First-principles data

formula, symmetry, system, experimental value, functional, remark, result
Ga₂BN₃, Imm2, at 10 GPa, -, WC, -, computed minimum direct band gap 3.013 eV
MoPd₄Ag intermetallic, Pmmm, -, -, DFT (PBEsol), -, volume per atom 14.9 Å3/atom
C20H14MnO10, P-1, -, -, HSE06 hybrid DFT, doubtful: it includes the strain energy of another functional's geometry, formation energy -0.52 eV atom⁻¹
BaBiN3, Pm-3m, on the lattice of BaBiO3, -, TM, -, N(E) within ~0.2 eV of E_F 1.141 states/eV per atom
Cs₂SI₂Br₄, I4/mmm, -, -, WC, -, electron effective mass 0.39 m_0
NbTiCo10, R-3, -, -, DFT (PBEsol), -, N(E) within ~0.4 eV of E_F 1.228 states/eV per atom; spin polarization near the Fermi level -33.84 %; maximum site-projected spin moment 1.302 Bohr magnetons
LuTe, P63/mmc, -, LuTe (Fm-3m): volume = 26.48 Å³/atom (diffraction), r2SCAN meta-GGA, -, volume per atom 27.4 Å3/atom
Sc₄RhNi₂Zn intermetallic, R-3m, -, -, SevenNet-0 (machine-learned potential), without LO-TO splitting, highest-frequency Γ mode without LO–TO splitting 194 cm-1
FeMnO₃ (iron manganese oxide), P2₁/m, at 4 GPa, "FeMnO3 (bixbyite, Ia-3) at ambient pressure: density = 5.032 g/cm³ (X-ray)", r2SCAN meta-GGA, -, unit-cell edge length a 5.211 Å; b 2.883 Å; lattice constant c 6.752 Å; volumetric mass density 5.292 g/cc; average nearest-neighbour interatomic distance 1.913 Å; minimum first-shell coordination distance d_min of O 1.871 Å
Ti₅Al₂CN₂, R-3m, -, -, MACE-MPA-0 (machine-learned potential), -, volume per atom 12.7 Å3/atom
Ru3Ni2Al5, P2/m, -0.75% biaxial strain in the (001) plane, -, DFT (PBEsol), -, N(E) within ~0.2 eV of E_F 0.244 states/eV per atom; strain energy 1.653 meV per atom; average in-plane stress (tensile positive) -2.788 GPa
AgW₃ intermetallic, Fm-3m, -, -, r2SCAN meta-GGA, without LO-TO splitting, highest-frequency Γ mode without LO–TO splitting 169 cm-1